First-principles data

According to HSE06, CaO32Pt7S8 (P-1, No. 2) has a calculated band gap with SOC of 3.62 eV, a calculated density of 4.90 g/cm^3 and an energy above the convex hull of competing phases of 34 meV atom⁻¹. At the r2SCAN+rVV10 level, CeGa3Mg (I-4m2, No. 119) (remark: the magnetic order is undecided) shows a net magnetic moment μ of 0.00 μB/atom. According to r2SCAN+rVV10, rock-salt LaSb (spin polarisation off) has a calculated density of 6.21 g/cm^3, a cohesive energy of 5.03 eV/atom and a density of states at the Fermi level of 0.072 per eV per atom. In the lab, LaSb (Fm-3m) shows a cohesive energy of 913 kJ/mol (heats of formation). At the r2SCAN level, K2MoO4 (C2/m, No. 12) shows a calculated band gap of 4.78 eV. According to r2SCAN, the TaW7(211) surface (Im-3m, No. 229) has a γ_surf of 3.71 J/m2. According to r2SCAN, Rh2Th5 (C2/c, No. 15) has a bulk modulus B0 of 69 GPa. According to r2SCAN+U, BeCo4Mg3O32P8Sr4 (P1, No. 1) has a calculated density of 3.90 g/cm^3 and an energy above the convex hull of competing phases of 25 meV atom⁻¹. According to r2SCAN, the (120) surface of BiCu8Ga7O16 (C2/m) has a γ_surf of 0.52 J/m2. At the r2SCANh level, Ge8HfMg16N32Si7 (Cm, No. 8) shows a calculated band gap of 3.87 eV. At the r2SCAN+rVV10, with faces that a learned potential relaxed and DFT didn't level, Sb2Sr (C2/m, No. 12) (face: (1 1 0)) shows a nanoparticle formation energy ΔEf at a size of 5 nm, using slab models relaxed only with a machine-learned interatomic potential of -0.595 eV/atom. At the r2SCAN level, Ba2Rh2Pb (Immm) shows a formation enthalpy of -0.36 eV/atom. At the r2SCAN level, the In8O28Si7Ti(100) surface (Cm, No. 8) shows a γ_surf of 1.20 J/m2. At the r2SCAN level, K2Se4SnZn (I-42m, No. 121) shows a volume of 27.6 A^3/atom. At the PBEsol level, CaLu2O4 (Pnma) shows a volume of 12.9 A^3/atom. Measurements on it find a volume of 13.29 Å³/atom (diffraction). At the r2SCAN+U+rVV10 level, CrVO4-type O4PV (Cmcm, No. 63) shows a calculated band gap of 1.49 eV. At the PBEsol level, As3CV5 (P63/mcm, No. 193) shows a volume of 12.4 A^3/atom. At the HSE06 level, Gd3Mo6O24Sb (P1, No. 1) shows a calculated band gap of 3.68 eV. According to revTPSS, Fe2Ga3 (P-3m1, No. 164) has a net magnetic moment μ of 0.00 μB/atom. At the r2SCAN+rVV10 level, LaMnSb3 (Pbcm, No. 57) (remark: the magnetic order is undecided) shows a net magnetic moment μ of 0.65 μB/atom. At the r2SCAN level, CuPbSm (P63mc, No. 186) shows a formation enthalpy of -0.53 eV/atom. According to r2SCAN+U, CrLi3Ni4O8 (C2/m, No. 12) has a net magnetic moment μ of 0.31 μB/atom. At the r2SCAN level, Cu2Ga2Sm (I4/mmm, No. 139) shows a calculated density of 7.99 g/cm^3, an energy above the convex hull of competing phases of 9 meV atom⁻¹ and a density of states at the Fermi level of 0.46 per eV per atom. According to HSE06, CuO2Sm (R-3m, No. 166) (remark: 4f levels left out) has a calculated band gap of 3.80 eV. At the r2SCAN+rVV10 level, FeScSi (Pnma, No. 62) shows a modulus of rigidity of 66 GPa and a Young's modulus of 165 GPa. At the the study of adsorption in HSE06 (starting from r2SCAN's structures) level, the In6O12Te(0001) surface (R-3, No. 148) (remark: at this coverage) shows a HSE06-calculated hydrogen adsorption energy ΔE_H of -0.25 eV. At the r2SCAN level, the (20-1) surface of Sr2AgIn3 (Cm) shows a γ_surf of 0.53 J/m2. According to the study of a defect (r2SCAN, against HSE06's band edges), a vanadium atom occupying an Al lattice site in wurtzite AlN (P63mc, No. 186) has a defect formation energy at mid-gap under the most favorable growth conditions of 1.65 eV. At the r2SCAN+rVV10 level, Ag2Te3Ti (C2/m, No. 12) shows a modulus of rigidity of 18 GPa and a Young's modulus of 48 GPa. According to HSE06, BCsO6Si2 (I41/acd, No. 142) has a calculated band gap of 7.17 eV. According to r2SCAN+rVV10, CrNiO8Pr2Sr2 (Amm2, No. 38) has an electron effective mass for density of states calculations of 3.32 m_e, a hole density-of-states effective mass of 1.64 m_e, a smallest splitting between the lowest and next conduction bands near the conduction band minimum of 1.87 eV, a lightest principal electron mass of 1.96 m_e, a heaviest principal electron mass of 23.32 m_e and an absolute CBM offset between spin channels of 1.35 eV. At the r2SCAN level, FLi2O2Ti (P-3m1, No. 164) shows a formation enthalpy of -2.94 eV/atom. According to r2SCAN+rVV10, the NiRb2S4Ta(10-1) surface (C2/c, No. 15) has a γ_surf of 0.24 J/m2.